formula & symmetry & system & observed & theory & calculated minimum direct energy gap [eV] \\
\hline
orthorhombic InS & Pnnm & +3% shear strain between [010] and [001] & unstrained InS (orthorhombic, Pnnm): smallest direct gap 2.58 eV (single crystal, 10 K, optical absorption) & DD-r2SCANH & 2.710 \\